As measured, undoped K2TeBr6 (P21/c) has an optical gap of 2.17 eV (optical).
Task: estimate the DSH result for the point defect I_Br (site 2 of 3) in monoclinic potassium hexabromotellurate (K2TeBr6) (P2_1/c, monoclinic) (1 in 24).
Answer: calculated largest energy gap near the Fermi level 4.176 eV and calculated energy gap between occupied and unoccupied states 4.176 eV

Q: What does PET-OMat-S (machine-learned potential) give for monoclinic intermetallic MnFePd4Al8 (P2/m, monoclinic)?
A: The S-wave velocity of the polycrystalline material is 3.118 km s⁻¹ and the Debye temperature from elastic wave velocities is 420.3 K.

Q: What does SevenNet-l3i5 (machine-learned potential) give for monoclinic SbP5 (P2_1/m, monoclinic) (remark: without LO-TO splitting)?
A: The maximum zone-center phonon frequency (no LO-TO splitting) is 441 cm⁻¹.

Q: What does DFT (PBEsol) give for the point defect Ca_Sr in tetragonal intermetallic Sr2Pt3Ga4Sn (P-4m2, tetragonal) (1 in 8)?
A: The ΔE_sub is 0.05 eV.

Task: estimate the SG4 result for a neutral Ag-on-Se antisite in AgCu2SbSe4 (I-42m) (32-atom cell, from the pure elements) (remark: doubtful: it includes the strain energy of another functional's geometry).
Answer: E_f 1.17 eV

Q: What does hybrid DFT (HSE06) give for the (010) face of orthorhombic strontium tin telluride (SrSn2Te3) (Immm, orthorhombic) (9.6 Å film)?
A: The average distance from each atom to its closest neighbor is 3.153 Å, the distance between the top and bottom atomic planes of the slab is 6.520 Å and the shortest interatomic contact is 3.043 Å.

Task: estimate the r2SCAN+rVV10 result for the point defect Mo_V (next to 4 Co, 6 Ga and 4 V) in rhombohedral intermetallic V3Co2Ga2 (R-3m, rhombohedral) (1 in 12) (remark: doubtful).
Answer: density of states within about 0.4 eV of the Fermi energy 0.586 states/eV per atom, spin polarization P close to the Fermi level 22.82 %, total spin moment ms of the cell 9.809 μB and maximum site-projected spin moment 1.264 μB

Q: What does PET-MAD-S 1.6 (machine-learned potential) give for a neutral Pt-on-Ga antisite (4-fold site) in La2Pt4Ga3Al (P-4m2) (30-atom cell, from the pure elements)?
A: The E_f is 0.52 eV.

Task: estimate the hybrid DFT (HSE06) result for the point defect La_Sr (next to 5 Ga and 2 Ge) in orthorhombic strontium gallium germanide (Sr4Ga3Ge) (Pmm2, orthorhombic) (1 in 16).
Answer: density of states within about 0.4 eV of the Fermi energy 0.510 states/eV per atom

Task: estimate the DFT (r2SCAN) result for Rb substituting for Ba in Ba2LaTaO6 (C2/m) (25% Rb).
Answer: lattice parameter along the a axis 10.62 Å, length of lattice vector b 6.085 Å, c lattice constant 6.169 Å, average distance from the dopant site to its 5 nearest neighbors 2.940 Å and volume change per atom 0.919 %

Q: What does DFT (PBEsol) give for the point defect La_Ba (10-fold site) in monoclinic barium vanadium oxide (Ba2V3O9) (P2_1, monoclinic) (1 in 4)?
A: The ΔE_sub is -1.42 eV.

Task: estimate the HISS result for the (010) face of monoclinic calcium peroxide (CaO2) (C2/c, monoclinic) (8.9 Å film).
Answer: E_vac − E_VBM 4.92 eV

Q: What does DFT (PBEsol) give for tetragonal ordered Ta0.2Nb0.8Mn (P4/mmm, tetragonal)?
A: The formation energy is -0.18 eV per atom.

Q: What does r2SCAN0 give for a neutral Cd vacancy (site 1 of 6) in Cd6HgS3Te4 (R3m) (42-atom cell)?
A: The total spin moment ms of the cell is 0.000 μB and the maximum site-projected spin moment is 0.135 μB.

Task: estimate the DFT (PBEsol) result for the neutral point defect Pd_i in hexagonal lanthanum palladium antimonide (La2PdSb2) (P6_3mc, hexagonal) (40-atom cell, from the pure elements).
Answer: E_f -0.57 eV

Q: What does DFT (r2SCAN) give for hexagonal rubidium sodium phosphide (Rb2NaP) (P6_3/mmc, hexagonal) (remark: doubtful)?
A: The hole effective mass (harmonic mean over directions) is 1.163 m_0.